formula; symmetry; system; functional; remark; result; experiment
ZnHfN2; R-3m; -; rSCAN; doubtful: it includes the strain energy of another functional's geometry; energy relative to the P3m1 structure 100.4 meV/atom; -
Ge₁₁C₅; P3m1; -; PBEsol; -; lowest optical phonon at the zone centre (negative if imaginary) -383.0 cm⁻¹; -
Au₃Ga₂; P-3m1; -; HSE06; -; lowest optical phonon at the zone centre (negative if imaginary) 47.16 cm⁻¹; -
CaAl2Ge2O8; P-3; on the lattice of SrAl2Ge2O8; r2SCAN; -; "mean distance to the nearest neighbour 1.805 Å; mean distance from the Ca site to its 6 nearest neighbours 2.531 Å"; -
LiAgGa₂Te₄; I-42m; -; r2SCAN; -; hole mass (harmonic mean over directions) 0.291 m_e; -
hexagonal diamond Sn; -; -1.5% biaxial strain in the (0001) plane, other dimensions held; GFN1-xTB (tight binding); -; "energy relative to the unstrained cell 6.545 meV/atom; mean in-plane stress, positive in tension -2.113 GPa"; -
double perovskite Ba₂ScNbO₆; Fm-3m; at 8 GPa; PBE0; -; calculated smallest direct gap 5.064 eV; -
NbAs; I4₁md; -2.4% biaxial strain in the (100) plane; PET-MAD-S 1.6 (machine-learned potential); -; "energy relative to the unstrained cell 15.08 meV/atom; mean in-plane stress, positive in tension -6.014 GPa"; -
ordered InGaS₂.₅Se₀.₅; C2; -1.5% uniaxial strain along [100]; SCAN0; -; calculated band gap 2.0 eV; -
CsPbBr₃; R-3c; -1.5% biaxial strain in the (0001) plane; LDA; -; volume 37 Å³ per atom; unstrained CsPbBr3 (Pnma): volume 39.83 Å³/atom (diffraction)
Y₆Co₄NiPd; I4/mmm; +1.2% uniaxial strain along [100]; r2SCAN+rVV10; -; "density of states within about 0.4 eV of the Fermi level 0.463 states/eV per atom; spin polarisation near the Fermi level 20.33 %; largest spin moment on one atom 1.371 μB"; -
BaSrCoPdN; Imma; -; PBEsol; -; "transverse speed of sound in a polycrystal 2.280 km/s; elastic Debye temperature 275.8 K"; -
γ-Mg₂GeO₄; -; -2% biaxial strain in the (001) plane; HSE06; -; calculated band gap 5.4 eV; Mg2GeO4 (spinel, Fd-3m): optical gap 5.1 eV (film, spectroscopic ellipsometry)
WMoS3Se; P3m1; +2.4% uniaxial strain along [0001]; GFN1-xTB (tight binding); doubtful: it relaxed to a cell whose proportions differ from the given one's by over 8%; "energy relative to the unstrained cell 2.391 meV/atom; uniaxial stress, positive in tension 1.673 GPa"; -
Ga5P4Sb; I-4; -; LDA; -; calculated smallest direct gap 1.099 eV; -
NbB₂; I4₁/amd; -; PBEsol; -; volume 9 Å³ per atom; -
Bi₇SbO₁₂; P1; -; HSE06; -; calculated band gap 3.1 eV; -
MgK2ZnF6; Fm-3m; -; SevenNet-l3i5 (machine-learned potential); without LO-TO splitting; highest zone-center phonon 493 cm⁻¹; -
Ti₃C₂N; I4/mmm; on the lattice of Zr3C2N; HISS; -; calculated band gap 0.0 eV; -
Ti₂TaMo₃; P4mm; -; LDA; -; density of states within about 0.2 eV of the Fermi level 1.089 states/eV per atom; -
GaBiS₂; P2/c; -; r2SCAN; -; volume 23 Å³ per atom; -
Hg7Se6Te; R3m; -; r2SCAN; -; "density 7.830 g/cm³; mean distance to the nearest neighbour 2.685 Å; lattice constant a 4.412 Å; lattice constant c 75.67 Å; mean distance from the Hg site to its 4 nearest neighbours 2.703 Å"; -
Fe₂BiSbO₈; Immm; -; HSE06; doubtful: two programs disagree under PBEsol; shortest distance from Fe to its first shell of neighbours 2.003 Å; -
CdS; P6₃mc; -; Stillinger-Weber (force field); -; volume 25 Å³ per atom; CdS (F-43m): volume 24.81 Å³/atom (diffraction)
CsRb₂PF₆; R3; -; CAM-B3LYP; -; volume 22 Å³ per atom; -
ordered W₀.₂₅Mo₀.₇₅SeTe; P3m1; +3.38% shear strain between [1-100] and [11-20]; revPBE0+SOC; -; calculated band gap 1.0 eV; -
GeSc₂STe₃; R3m; -1% biaxial strain in the (0001) plane; HSE06; -; density of states within about 0.2 eV of the Fermi level 0.202 states/eV per atom; -
AlIn₅P₆; P-31m; -; LDA; -; volume 20 Å³ per atom; -
MnTe; Cmc2₁; -2.4% biaxial strain in the (100) plane; optB88-vdW+U+SOC; -; "largest spin moment on one atom 4.475 μB; largest orbital moment on one atom, in size 0.018 μB"; unstrained MnTe (NiAs type, P63/mmc): ordered moment 5 μB (for Mn)
Fr2Na3I5; C2/m; -; PBEsol; -; electron effective mass 0.28 electron masses; -
beta-MoSi₂; -; -; r2SCAN+D3(BJ); -; volume 13 Å³ per atom; MoSi2 (I4/mmm): volume 13.42 Å³/atom (diffraction)
RbHO; Cmc21; -; MACE-MPA-0 (machine-learned potential); -; volume 17 Å³ per atom; -